First-principles data

SevenNet-l3i5 (machine-learned potential) gives CsVS2 (C2/c) a polycrystalline shear modulus in the Voigt-Reuss-Hill approximation of 6.38 GPa, an E_Hill of 16.51 GPa, a polycrystalline Poisson's ratio ν (Hill average) of 0.295, a polycrystalline longitudinal sound velocity of 2.613 km/s, a polycrystalline shear wave velocity of 1.410 km/s and a Debye temperature (elastic) of 147.4 K. PBEsol predicts that Ba2Ag2SeTeH2 (P4mm) has a polycrystalline shear modulus in the Voigt-Reuss-Hill approximation of 20.49 GPa, an E_Hill of 52.62 GPa, a C11 of 91.36 GPa, a C12 of 23.22 GPa and a C13 of 33.62 GPa. PBEsol gives Mg2Hg2SSe3 (P3m1) a polycrystalline shear modulus in the Voigt-Reuss-Hill approximation of 14.32 GPa, an E_Hill of 39.28 GPa, a C11 of 72.09 GPa, a C12 of 45.23 GPa, a C13 of 36.82 GPa and a C33 of 77.78 GPa. PBEsol gives Cs2ThAu2Se4 (C2/m) a polycrystalline shear modulus in the Voigt-Reuss-Hill approximation of 8.88 GPa, an E_Hill of 23.31 GPa, a polycrystalline Poisson's ratio ν (Hill average) of 0.313, a polycrystalline longitudinal sound velocity of 2.158 km/s and a polycrystalline shear wave velocity of 1.126 km/s. PET-MAD-S 1.6+D3(BJ) (machine-learned potential) gives Ba2SrNAs (P4/mmm) a polycrystalline shear modulus in the Voigt-Reuss-Hill approximation of 30.56 GPa, an E_Hill of 75.27 GPa, a C11 of 97.79 GPa, a C12 of 15.93 GPa, a C13 of 21.74 GPa and a C33 of 106.9 GPa. PET-OMat-S (machine-learned potential) gives HfZr2VN4 (I4/mmm) (remark: not the ground state) a polycrystalline shear modulus in the Voigt-Reuss-Hill approximation of 128.9 GPa, an E_Hill of 328.6 GPa, a C11 of 498.6 GPa, a C12 of 120.8 GPa, a C13 of 110.8 GPa and a C33 of 504.3 GPa. MACE-MPA-0 (machine-learned potential) gives Ga3BNSb3 (Cm) (remark: doubtful: it relaxed to a cell whose proportions differ from the given one's by over 8%) a polycrystalline shear modulus in the Voigt-Reuss-Hill approximation of 10.00 GPa, an E_Hill of 27.27 GPa, a polycrystalline Poisson's ratio ν (Hill average) of 0.363, a polycrystalline longitudinal sound velocity of 2.920 km/s, a polycrystalline shear wave velocity of 1.353 km/s and a Debye temperature (elastic) of 160.1 K. rVV10 gives MgGa2SnO6 (P-3m1) a polycrystalline shear modulus in the Voigt-Reuss-Hill approximation of 52.74 GPa, an E_Hill of 132.5 GPa, a C11 of 253.3 GPa, a C12 of 92.06 GPa and a C13 of 51.67 GPa. PET-MAD-S 1.6 (machine-learned potential) predicts that SrPt2Zn3 (P6/mmm) has a polycrystalline shear modulus in the Voigt-Reuss-Hill approximation of 46.28 GPa, an E_Hill of 119.9 GPa, a C11 of 130.3 GPa, a C12 of 54.23 GPa, a C13 of 87.53 GPa and a C33 of 208.9 GPa. PET-OMAD-S (machine-learned potential) gives WC-type NbN a polycrystalline shear modulus in the Voigt-Reuss-Hill approximation of 186.9 GPa, an E_Hill of 463.0 GPa, a C11 of 511.3 GPa, a C12 of 173.3 GPa, a C13 of 156.0 GPa and a C33 of 679.9 GPa. Experimentally, NbN (hexagonal epsilon-NbN, P63/mmc) has a shear modulus of 200.5 GPa (ceramic, 300 K, ultrasonic interferometry). Experimentally, NbN (ε, hexagonal, P63/mmc) has a Young's modulus of 483.4 GPa. PBEsol gives In5As3Sb2 (I-4m2) a polycrystalline shear modulus in the Voigt-Reuss-Hill approximation of 23.26 GPa, an E_Hill of 60.38 GPa, a C11 of 85.79 GPa, a C12 of 24.90 GPa, a C13 of 39.45 GPa and a C33 of 68.68 GPa. PET-OMAD-S (machine-learned potential) predicts that Mg2SiGeO6 (R3) has a polycrystalline shear modulus in the Voigt-Reuss-Hill approximation of 107.6 GPa, an E_Hill of 270.1 GPa, an ω_max(Γ) of the simulation cell of 726.1 1/cm, a polycrystalline Poisson's ratio ν (Hill average) of 0.255, a polycrystalline longitudinal sound velocity of 8.651 km/s and a polycrystalline shear wave velocity of 4.959 km/s. HSE06 gives Mn2P (P4/nmm) (remark: not the ground state; doubtful) a polycrystalline shear modulus in the Voigt-Reuss-Hill approximation of 49.09 GPa, an E_Hill of 119.8 GPa, a C11 of 118.8 GPa, a C12 of 35.76 GPa, a C13 of 42.00 GPa and a C33 of 177.9 GPa. MACE-MPA-0 (machine-learned potential) predicts that Nb4VCrMn6 (I4/mmm) has a polycrystalline shear modulus in the Voigt-Reuss-Hill approximation of 64.38 GPa, an E_Hill of 175.7 GPa, an ω_max(Γ) of the simulation cell of 291.4 1/cm, an excess enthalpy over a mechanical mixture of P4/mmm Nb2VMn3 and P4/mmm Nb2CrMn3 of 5.395 meV per atom, a polycrystalline Poisson's ratio ν (Hill average) of 0.364 and a polycrystalline longitudinal sound velocity of 6.081 km/s. PET-OMAD-S (machine-learned potential) gives Hf3ZrBi2P2 (P3m1) a polycrystalline shear modulus in the Voigt-Reuss-Hill approximation of 59.75 GPa, an E_Hill of 153.0 GPa, a C11 of 167.9 GPa, a C12 of 73.22 GPa, a C13 of 99.49 GPa and a C33 of 168.1 GPa. SevenNet-0 (machine-learned potential) predicts that BeHgGeSe4 (I-4) has a polycrystalline shear modulus in the Voigt-Reuss-Hill approximation of 15.07 GPa, an E_Hill of 39.12 GPa, a C11 of 44.90 GPa, a C12 of 23.30 GPa, a C13 of 26.89 GPa and a C33 of 48.09 GPa. PET-OMat-S (machine-learned potential) predicts that Mg7S3SeTe3 (R3m) has a polycrystalline shear modulus in the Voigt-Reuss-Hill approximation of 14.75 GPa, an E_Hill of 39.58 GPa, a C11 of 65.03 GPa, a C12 of 30.73 GPa, a C13 of 27.06 GPa and a C33 of 76.02 GPa. SevenNet-0 (machine-learned potential) predicts that PbSiTeO6 (P312) has a polycrystalline shear modulus in the Voigt-Reuss-Hill approximation of 47.04 GPa, an E_Hill of 122.9 GPa, a C11 of 225.7 GPa, a C12 of 96.63 GPa, a C13 of 58.57 GPa and a C33 of 126.0 GPa. MACE-MPA-0 (machine-learned potential) predicts that BaSrPdO2Se (I4/mmm) has a polycrystalline shear modulus in the Voigt-Reuss-Hill approximation of 21.17 GPa, an E_Hill of 56.45 GPa, a C11 of 121.9 GPa, a C12 of 61.91 GPa, a C13 of 30.42 GPa and a C33 of 62.56 GPa. PET-OMat-S (machine-learned potential) predicts that Zn2GeSiN4 (I-4) has a polycrystalline shear modulus in the Voigt-Reuss-Hill approximation of 106.5 GPa, an E_Hill of 265.3 GPa, a C11 of 267.4 GPa, a C12 of 121.7 GPa, a C13 of 134.1 GPa and a C33 of 253.6 GPa. PET-OMat-S (machine-learned potential) gives YNiB2 (Amm2) a polycrystalline shear modulus in the Voigt-Reuss-Hill approximation of 58.25 GPa, an E_Hill of 151.5 GPa, a polycrystalline Poisson's ratio ν (Hill average) of 0.300, a polycrystalline longitudinal sound velocity of 6.282 km/s, a polycrystalline shear wave velocity of 3.357 km/s and a Debye temperature (elastic) of 467.8 K. PBEsol gives CdHgZn2Te4 (P3m1) a polycrystalline shear modulus in the Voigt-Reuss-Hill approximation of 17.24 GPa, an E_Hill of 45.82 GPa, a C11 of 66.89 GPa, a C12 of 33.91 GPa and a C13 of 28.44 GPa. PET-OMat-S (machine-learned potential) gives Zn3WN4 (I-42m) a polycrystalline shear modulus in the Voigt-Reuss-Hill approximation of 61.97 GPa, an E_Hill of 161.6 GPa, a C11 of 194.5 GPa, a C12 of 107.6 GPa, a C13 of 110.9 GPa and a C33 of 189.7 GPa. PBEsol gives LuO2 (C2/m) a polycrystalline shear modulus in the Voigt-Reuss-Hill approximation of 75.32 GPa, an E_Hill of 197.0 GPa, a polycrystalline Poisson's ratio ν (Hill average) of 0.308, a polycrystalline longitudinal sound velocity of 5.337 km/s and a polycrystalline shear wave velocity of 2.811 km/s. PBEsol gives Fr2CuAgS3O (Cm) a polycrystalline shear modulus in the Voigt-Reuss-Hill approximation of 3.79 GPa, an E_Hill of 10.60 GPa, an ω_max(Γ) of the simulation cell of 535.6 1/cm, a polycrystalline Poisson's ratio ν (Hill average) of 0.397, a polycrystalline longitudinal sound velocity of 2.204 km/s and a polycrystalline shear wave velocity of 0.912 km/s. MACE-MPA-0 (machine-learned potential) predicts that LaPdGaAl2 (Imm2) has a polycrystalline shear modulus in the Voigt-Reuss-Hill approximation of 37.19 GPa, an E_Hill of 96.42 GPa, a polycrystalline Poisson's ratio ν (Hill average) of 0.296, a polycrystalline longitudinal sound velocity of 4.631 km/s, a polycrystalline shear wave velocity of 2.491 km/s and a Debye temperature (elastic) of 302.8 K. SevenNet-0 (machine-learned potential) predicts that RbPtO6I (P312) has a polycrystalline shear modulus in the Voigt-Reuss-Hill approximation of 18.35 GPa, an E_Hill of 48.56 GPa, a C11 of 110.3 GPa, a C12 of 64.19 GPa, a C13 of 19.20 GPa and a C33 of 46.91 GPa. PBEsol gives AlGaS5 (I-4) a polycrystalline shear modulus in the Voigt-Reuss-Hill approximation of 28.03 GPa, an E_Hill of 64.28 GPa, a C11 of 73.43 GPa, a C12 of -15.35 GPa and a C13 of 14.64 GPa. PBEsol predicts that GaAl3PAs3 (Pm) has a polycrystalline shear modulus in the Voigt-Reuss-Hill approximation of 41.95 GPa, an E_Hill of 106.1 GPa, a polycrystalline Poisson's ratio ν (Hill average) of 0.265, a Vickers hardness predicted by an empirical model of 6.334 GPa and a polycrystalline longitudinal sound velocity of 5.874 km/s. PET-OMAD-S (machine-learned potential) gives HfZr3Cu2 (P4mm) a polycrystalline shear modulus in the Voigt-Reuss-Hill approximation of 38.67 GPa, an E_Hill of 103.6 GPa, a C11 of 149.1 GPa, a C12 of 75.23 GPa, a C13 of 95.66 GPa and a C33 of 133.8 GPa. PBEsol gives CaMg2Sb2 (P-3m1) (under 6 GPa) a polycrystalline shear modulus in the Voigt-Reuss-Hill approximation of 33.36 GPa, an E_Hill of 85.64 GPa, a C11 of 112.7 GPa, a C12 of 50.20 GPa and a C13 of 44.15 GPa. PET-OMat-S (machine-learned potential) gives TiCoAl2 (P4/mmm) a polycrystalline shear modulus in the Voigt-Reuss-Hill approximation of 82.56 GPa, an E_Hill of 204.7 GPa, a C11 of 212.8 GPa, a C12 of 69.58 GPa, a C13 of 104.5 GPa and a C33 of 196.3 GPa.